crystal & space group & functional & volume [Å^3/atom] & measured \\
\hline
IPSi & Pca2$_{1}$, #29 & r²SCAN+rVV10 & 28.5 & - \\
As$_{4}$Mn$_{5}$ & Cmc2$_{1}$, #36 & r2SCAN & 17.3 & - \\
NaUSb2S6 & R3 & r²SCAN+rVV10 & 26.1 & - \\
C$_{14}$H$_{12}$N$_{2}$S$_{4}$ & P2$_{1}$/c, #14 & r²SCAN+rVV10 & 11.1 & - \\
AsCu$_{2}$O$_{4}$ & P$\bar{1}$, #2 & r2SCAN & 12.6 & - \\
Al$_{3}$F$_{19}$Sr$_{5}$ & I4/m, #87 & r2SCAN & 13.1 & - \\
KO$_{8}$OsP$_{2}$ & R$\bar{3}$, #148 & r2SCAN & 13.9 & - \\
Li$_{2}$O$_{6}$PaSb & R$\bar{3}$, #148 & r2SCAN & 11.8 & - \\
Al$_{2}$YZn & Cmcm, #63 & r2SCAN & 19.3 & - \\
GeRhZn & I4/mmm, #139 & r2SCAN & 14.9 & - \\
ScFeRuSi2 & I-4m2 & r2SCAN & 15.0 & - \\
Ba$_{2}$H$_{6}$NiO$_{6}$ & P2$_{1}$/c, #14 & r²SCAN+U & 10.6 & volume 10.58 Å³/atom (298 K, diffraction) \\
CoIrV & P6$_{3}$/mmc, #194 & r2SCAN & 12.5 & - \\
HfMn$_{4}$V & R3m, #160 & r2SCAN & 14.8 & - \\
InMgScSe$_{3}$ & Cmcm, #63 & r²SCAN+rVV10 & 25.0 & - \\
NSn$_{2}$Ti$_{6}$ & Fm$\bar{3}$m, #225 & r2SCAN & 16.1 & - \\
Eu2Pd3Si & R-3m & r2SCAN & 19.0 & - \\
Co$_{4}$Ga$_{3}$Hf$_{2}$ & C2/m, #12 & r2SCAN & 14.0 & - \\
Ba$_{2}$ClH$_{2}$IO$_{2}$ & P3m1, #156 & r2SCAN & 24.3 & - \\
C$_{14}$H$_{9}$MnO$_{7}$ & P$\bar{1}$, #2 & r²SCAN+rVV10 & 11.1 & - \\
ordered Mg$_{0.5}$Zn$_{0.5}$In & R3m, #160 & r2SCAN & 22.1 & - \\
Al$_{5}$PbRa$_{5}$ & P$\bar{6}$m2, #187 & r2SCAN & 36.4 & - \\
Mn3VS8 & P63mc & r2SCAN & 18.1 & - \\
OPb & P2$_{1}$2$_{1}$2$_{1}$, #19 & r2SCAN & 19.8 & OPb (P4/nmm): volume 19.84 Å³/atom (diffraction) \\
Cu2O(SeO4) & C2/m & r²SCAN+U & 12.7 & - \\
B$_{6}$HfV$_{2}$ & P6/mmm, #191 & r2SCAN & 8.5 & - \\
PSeTe$_{2}$Y$_{4}$ & P2/m, #10 & r²SCAN+rVV10 & 26.0 & - \\
Ba$_{8}$Sb$_{5}$Te & I$\bar{4}$, #82 & r²SCAN+rVV10 & 40.7 & - \\
AgCu$_{6}$Sc$_{12}$ & Im$\bar{3}$, #204 & r2SCAN & 19.7 & - \\
IO$_{6}$RbSr$_{2}$ & P2$_{1}$/c, #14 & r2SCAN & 16.2 & - \\
Ca$_{3}$Cu$_{2}$O$_{6}$Sr & Cm, #8 & r2SCAN & 12.9 & - \\
Ba3Fe2O7 & I4/mmm & r²SCAN+U & 13.9 & - \\